First-principles data

formula	space group	system	method	remark	result	observed
ordered InP₀.₂₅Sb₀.₇₅	Pmm2	neutral missing Sb atom (V(Sb)) (site 1 of 2), 32-atom supercell, referenced to the pure elements	DFT (r2SCAN)	doubtful: it includes the strain energy of another functional's geometry	defect formation energy 2.82 eV	-
zinc-blende AlP	-	-	DFT-LDA	-	mean electron mass 0.32 electron masses	-
delta-TiN	-	-	DFT (PBEsol)	doubtful: it includes the strain energy of another functional's geometry	energy of formation -1.97 eV per atom	formation enthalpy = -332.2 kJ/mol (rock-salt, 298 K)
MoN(101̄0) slab	P6₃/mmc	7.4 Å thick	DFT (r2SCAN)	-	work function 4.76 eV	MoN (phase not stated): work function = 5.33 eV (capacitor top electrode material)
AlGaB4N6	Pm	-	HSE03	-	calculated widest gap near the Fermi level 3.881 eV; calculated gap between filled and empty levels 3.881 eV	-
FeNiB₂(010) slab	Amm2	7.3 Å thick	DFT (PBE)	-	work function 4.69 eV	-
β-Ga₂O₃(100) slab	-	11.9 Å thick	PBE0@PBE	-	electron affinity 4.05 eV	electron affinity = 4 eV (single crystal, (100) face, photoemission spectroscopy)
MgZnSe2	R3m	(11-20) surface, 6.1 Å film	HSE06@PBE	-	calculated band gap 3.32 eV	-
Al2Si2O7	C2/c	(001) surface, 4.4 Å film	PBE0@PBE	-	electron affinity 1.65 eV	-
TiNbAl₆	Cmmm	-	DFT (PBEsol)	-	density of states within about 0.4 eV of the Fermi level 0.335 states/eV per atom	-
In₃As₂Sb(112̄0) slab	P3m1	8.8 Å thick	HSE03	-	ionization potential 5.07 eV	-
InBi	P4/nmm	(001) surface, 14.7 Å film	revPBE	doubtful: it includes the strain energy of another functional's geometry	surface energy 0.08 J/m²	-
CoB	Pnma	(010) surface, 9.1 Å film	PW91	doubtful: it includes the strain energy of another functional's geometry	surface energy 2.97 J/m²	-
CuInF₄	C2/m	-	PET-MAD-S 1.6 (machine-learned potential)	-	volume 14.1 Å³ per atom	-
3C-SiC(110) slab	F4̄3m	H-capped slab of thickness 9.3 Å	vdW-DF	-	ionization potential 5.39 eV	-
PtPdSi₂	P2₁/m	at a (010) biaxial strain of -3%, indices referred to the ordered structure's axes	DFT (PBEsol)	-	lattice constant a 5.376 Å; lattice constant b 3.683 Å; lattice constant c 5.799 Å	-